Computed values

r²SCAN gives SrCo4Si2 [P4/nmm] a heat of formation of -0.32 eV atom⁻¹.
r2SCAN+rVV10 gives ZrTe2 [P-3c1] a heat of formation of -1.03 eV atom⁻¹. When ZrTe2 (P-3m1) is measured, the formation enthalpy is -294.1 kJ/mol (powder, 298.15 K, fluorine combustion calorimetry).
r²SCAN predicts that LaY3Ge3 [R3c] has a heat of formation of -0.98 eV atom⁻¹.
r2SCAN+rVV10 gives MgCdGe2P4 [I-4] a heat of formation of -0.28 eV atom⁻¹.
r²SCAN gives GdGe26Si26N [R3m] a heat of formation of 0.03 eV atom⁻¹.
r2SCAN+rVV10 gives Sc6Cu2O [P2_1/c] a heat of formation of -0.88 eV atom⁻¹.
r²SCAN gives Cd10Ga3O16 [R-3m] a heat of formation of -1.30 eV atom⁻¹.
r2SCAN+U gives ZnMnTeO6 [P321] a heat of formation of -1.55 eV atom⁻¹.